Simulation summary

When MnFeNi6 (space group P4/mmm) is calculated with LDA, the D(E) averaged from about 0.2 eV below to about 0.2 eV above E_F is 0.867 states/eV per atom, the spin polarization ratio near the Fermi energy is -28.30 % and the max. atomic spin moment m_s is 3.164 Bohr magnetons. We ran rev-vdW-DF2 on PbSnS3 (space group R3m) (+0.8% biaxial strain in the (0001) plane) (remark: doubtful: the average over energy may be far from the value at the Fermi level itself, and can even change the other way) and found that its D(E) averaged from about 0.2 eV below to about 0.2 eV above E_F is 0.165 states/eV per atom. When cubic FePt (space group Pm-3m) is calculated with rev-vdW-DF2 (remark: not the ground state), the D(E) averaged from about 0.2 eV below to about 0.2 eV above E_F is 1.390 states/eV per atom, the avg. Fermi velocity v_F is 3.048 10⁵ m/s, the spin polarization ratio near the Fermi energy is -82.53 % and the max. atomic spin moment m_s is 2.959 Bohr magnetons. As measured, FePt (P4/mmm) has an ordered moment of 2.8 μB (for Fe, by neutron diffraction, on a bulk sample). We ran PBEsol on tetragonal Ca2TiMoO6 (space group P4/mmm) and found that its D(E) averaged from about 0.2 eV below to about 0.2 eV above E_F is 0.239 states/eV per atom. We ran r2SCAN on cubic perovskite SrNbO3 (external pressure of 5 GPa) and found that its D(E) averaged from about 0.2 eV below to about 0.2 eV above E_F is 0.232 states/eV per atom. When Hf2TiN2O (space group I4/mmm) is calculated with rev-vdW-DF2+U, the D(E) averaged from about 0.2 eV below to about 0.2 eV above E_F is 0.469 states/eV per atom. We ran r2SCAN on VTiSi2 (space group Cmmm) (+1.5% uniaxial strain along [001]) and found that its D(E) averaged from about 0.2 eV below to about 0.2 eV above E_F is 0.598 states/eV per atom, its total energy per atom referenced to zero strain is 2.010 meV atom⁻¹ and its axial stress under uniaxial loading (tensile positive) is 2.784 GPa. When SrTi2SnS6 (space group P4/mmm) is calculated with PBE, the D(E) averaged from about 0.2 eV below to about 0.2 eV above E_F is 0.276 states/eV per atom. We ran PBEsol on tetragonal Ti2CuAl (space group P4/mmm) ([001], [110] shear strain component = +1.8%) and found that its D(E) averaged from about 0.2 eV below to about 0.2 eV above E_F is 0.985 states/eV per atom, its total energy per atom referenced to zero strain is 1.567 meV atom⁻¹ and its shear component of the stress tensor is 1.857 GPa. When tetragonal ZrSnSe4 (space group P-4m2) (external pressure of 3 GPa) is calculated with LDA, the D(E) averaged from about 0.2 eV below to about 0.2 eV above E_F is 0.191 states/eV per atom. We ran PBE on orthorhombic NbVCN (space group Pmm2) (constrained to the TaNbCN lattice) and found that its D(E) averaged from about 0.2 eV below to about 0.2 eV above E_F is 0.686 states/eV per atom, its avg. Fermi velocity v_F is 2.416 10⁵ m/s, its spin polarization ratio near the Fermi energy is -17.83 % and its max. atomic spin moment m_s is 0.328 Bohr magnetons. We ran PBE on orthorhombic CuPbAlAs2 (space group Pmmm) and found that its D(E) averaged from about 0.2 eV below to about 0.2 eV above E_F is 0.355 states/eV per atom. When orthorhombic Pd3AlPb2I2 (space group Imm2) is calculated with PBE (remark: doubtful: the k-mesh, or the interpolation on it, may be too coarse), the D(E) averaged from about 0.2 eV below to about 0.2 eV above E_F is 0.330 states/eV per atom. When trigonal Ni2In2Bi (space group P3m1) is calculated with LDA (VWN), the D(E) averaged from about 0.2 eV below to about 0.2 eV above E_F is 0.550 states/eV per atom. We ran r2SCAN on tetragonal RuCoNiSi6 (space group I4mm) and found that its D(E) averaged from about 0.2 eV below to about 0.2 eV above E_F is 0.329 states/eV per atom. When trigonal VSn2S6 (space group P-3m1) (+2% (0001) biaxial strain) is calculated with LDA, the D(E) averaged from about 0.2 eV below to about 0.2 eV above E_F is 0.387 states/eV per atom, the spin polarization ratio near the Fermi energy is 80.96 % and the max. atomic spin moment m_s is 1.506 Bohr magnetons. When tetragonal GeBiGaS4 (space group I-4m2) is calculated with PBE (remark: doubtful), the D(E) averaged from about 0.2 eV below to about 0.2 eV above E_F is 0.088 states/eV per atom. We ran PBE on rhombohedral WCu (space group R-3m) and found that its D(E) averaged from about 0.2 eV below to about 0.2 eV above E_F is 0.640 states/eV per atom and its avg. Fermi velocity v_F is 5.654 10⁵ m/s. We ran WC on tetragonal Ti4IrCu3 (space group P4/mmm) and found that its D(E) averaged from about 0.2 eV below to about 0.2 eV above E_F is 1.176 states/eV per atom. When CdZnTe2 (space group R-3m) is calculated with r2SCAN, the D(E) averaged from about 0.2 eV below to about 0.2 eV above E_F is 0.392 states/eV per atom and the avg. Fermi velocity v_F is 5.136 10⁵ m/s. When fcc Fe (space group Fm-3m) is calculated with PBE (remark: not the ground state; doubtful: the run may have ended in a false, metastable or unconverged electronic or spin state), the D(E) averaged from about 0.2 eV below to about 0.2 eV above E_F is 1.565 states/eV per atom, the avg. Fermi velocity v_F is 3.641 10⁵ m/s, the spin polarization ratio near the Fermi energy is 19.04 % and the max. atomic spin moment m_s is 1.128 Bohr magnetons. Measurements on it find an ordered moment of 0.7 μB (γ, for Fe, neutron diffraction). When VWS2Se2 (space group P3m1) is calculated with PBE+D3(BJ), the D(E) averaged from about 0.2 eV below to about 0.2 eV above E_F is 0.275 states/eV per atom, the spin polarization ratio near the Fermi energy is -38.37 % and the max. atomic spin moment m_s is 0.733 Bohr magnetons. We ran PBEsol on HfC (space group Fm-3m) (on the lattice of TaC) and found that its D(E) averaged from about 0.2 eV below to about 0.2 eV above E_F is 0.136 states/eV per atom, its Voigt–Reuss–Hill shear modulus is 245.4 GPa, its Young's modulus (Voigt–Reuss–Hill average) is 609.9 GPa, its single-crystal elastic constant C11 is 865.9 GPa, its single-crystal elastic constant C12 is 159.5 GPa and its single-crystal elastic constant C44 is 191.6 GPa. Experimentally, unstrained HfC (B1 NaCl, Fm-3m) has a shear modulus of 195 GPa (298 K), a C12 of 114 GPa (298 K) and a C44 of 180 GPa (298 K). Experimentally, unstrained HfC (Fm-3m) has a Young's modulus of 428 GPa (nanoindentation) and a C11 of 500 GPa. When In5Sn (space group C2/m) is calculated with PBE+D3, the D(E) averaged from about 0.2 eV below to about 0.2 eV above E_F is 0.468 states/eV per atom.